Computed values

When W9Tl2Si16 in P1 (well-separated dopants) is calculated with HSE, the theoretical energy of the lowest unoccupied state relative to the highest occupied state is 0.000 eV. When the (110) surface of TiMoN in I41md (5.9 Å film) is calculated with SevenNet-0 (machine-learned potential), the surface formation energy is 2.1 J m-2. We ran r²SCAN on Sn substituting for Si in FeSi in Pm-3m (1 in 16) and found that its N(E) within ~0.4 eV of EF is 0.513 states/eV per atom. We ran v2-sregTM on Sr2MgGa3Al4 in C222 and found that its N(E) within ~0.4 eV of EF is 0.273 states/eV per atom. When MgRh4Al3 in P4/mmm is calculated with optB88-vdW, the N(E) within ~0.4 eV of EF is 0.183 states/eV per atom. We ran GGA-PBEsol on TiMnPd6Zn8 in I4/mmm (remark: doubtful) and found that its formation energy per atom is -0.4 eV per atom. We ran r²SCAN on V_{Cu}^{0} in CuInAl4O8 in F-43m (56-atom supercell) and found that its avg. 1NN radial relaxation around the defect (+ outward, − inward) is 0.024 Å and its displacement d_max of the most displaced host atom is 0.030 Å. When NbMo5 in C2/m is calculated with r²SCAN, the lattice parameter a is 9.506 Å, the lattice parameter b is 4.496 Å and the length of lattice vector c is 5.484 Å. We ran LDA on the MoCu (110) surface in P4/mmm (9.0 Å slab) and found that its N(E) within ~0.2 eV of EF is 1.147 states/eV per atom. We ran r²SCAN on Sb_{Ta} in L12 TaRh3 (1 out of 8) and found that its N(E) within ~0.4 eV of EF is 0.583 states/eV per atom. When TiNbAl2 in I-4m2 is calculated with HSE, the N(E) within ~0.4 eV of EF is 0.476 states/eV per atom. When undoped ZnS (4H, P63mc) is measured, the band gap is 3.85 eV. When C_{Zn} (site 2 of 2) in 4H-zinc sulfide in P63mc (1 out of 16) is calculated with r²SCAN, the theoretical largest gap near EF is 1.324 eV and the theoretical energy of the lowest unoccupied state relative to the highest occupied state is 1.324 eV. We ran r2SCAN+D4 on Ag_{Zn} in LiZn2GaO4 in I-42m (1 out of 8) and found that its theoretical largest gap near EF is 1.590 eV and its theoretical energy of the lowest unoccupied state relative to the highest occupied state is 0.000 eV. We ran r2SCAN+D3(BJ) on V_{Ca}^{0} in CaMgF4 in C2/c (24-atom supercell) and found that its total spin moment per cell is 0.000 μB and its highest spin moment of any atom is 0.488 μB. When CsRb3Pd2H4 in Amm2 is calculated with HSE, the average nearest-neighbor distance around Rb (CN = 5) is 3.097 Å. We ran r²SCAN on V_{Sn}^{0} (site 1 of 6) in ordered Sn0.375Si0.125Ge0.5 in Cm (48-atom supercell) and found that its displacement d_max of the most displaced host atom is 2.396 Å. When Na2TiNi2S4 in C2/m is calculated with GGA-PBEsol, the formation energy per atom is -1.0 eV per atom. We ran HSE on Ag_{Mg}^{0} (12-fold site) in BaMg6Ag4 in P-6m2 (33-atom supercell) and found that its N(E) within ~0.4 eV of EF is 0.467 states/eV per atom. We ran HSE on the LaSeO3F (010) surface in P21/m (14.7 Å slab) (remark: doubtful: the cells may differ in a second way, such as a distortion that only some of them made, so their differences needn't come from the stated change) and found that its electron affinity (EA) is 1.7 eV. When Mn_{Co} in LaCoIn5 in P4/mmm (1 out of 4) is calculated with r2SCAN+rVV10 (remark: doubtful: it includes the strain energy of another functional's geometry), the ΔE_sub is -0.2 eV. When Ca4CuSe5 in Immm is calculated with r²SCAN, the crystallographic density Dx is 4.192 g/cm^3, the mean nearest-neighbour distance is 2.841 Å, the lattice parameter a is 4.084 Å, the lattice parameter b is 5.849 Å, the length of lattice vector c is 20.52 Å and the average nearest-neighbor distance around Ca (CN = 6) is 2.941 Å. When ordered Sn0.6Ge0.4Se2 in P-3m1 is calculated with LDA, the N(E) within ~0.4 eV of EF is 0.336 states/eV per atom. We ran GGA-PBEsol on AgTaN2 in I-42d and found that its elastic constant C33 is 185.3 GPa, its elastic constant C44 is 10.01 GPa, its Γ-point frequency of the computational cell's topmost phonon branch is 922.2 cm^-1, its Poisson's ratio νH in the Hill approximation is 0.434 and its polycrystalline longitudinal sound velocity is 4.140 km s⁻¹. When V_{Si}^{0} (11-fold site) in Zr2Pt3Si4 in P21/c (36-atom supercell) is calculated with r²SCAN, the avg. 1NN radial relaxation around the defect (+ outward, − inward) is -0.041 Å. We ran vdW-DF on a 2D slab of lead(II) oxide in Pnma (2 layers thick) (remark: doubtful) and found that its effective mass of electrons is 0.28 m_e. We ran rVV10 on the (111) surface of Sr2RuH6 in Fm-3m (13.0 Å film) and found that its electron affinity (EA) is 1.3 eV. We ran SCAN+rVV10 on Sc4SiS3 in I4/mmm and found that its N(E) within ~0.4 eV of EF is 0.358 states/eV per atom. We ran r²SCAN on the (11-20) surface of HgZn4Te5 in R3m (4.4 Å film) and found that its surface formation energy is 0.2 J m-2. We ran optB86b-vdW on ordered BaSe0.5Te0.5 in P4/mmm and found that its theoretical band-gap energy is 1.7 eV. In the lab, bulk SbO2 (Pna21) shows a band gap of 3.26 eV (powder, UV-vis absorption at room temperature). We ran GGA-PBEsol on the β-antimony tetroxide (001) surface in C2/c (3.9 Å slab) and found that its theoretical band-gap energy is 0.0 eV. We ran HISS on the Sr2AlGeP (010) surface in P21/m (4.2 Å slab) and found that its IP is 2.6 eV. We ran PET-OMat-S (machine-learned potential) on the VRh2Pt (100) surface in Ama2 (8.6 Å slab) and found that its surface formation energy is 2.0 J m-2.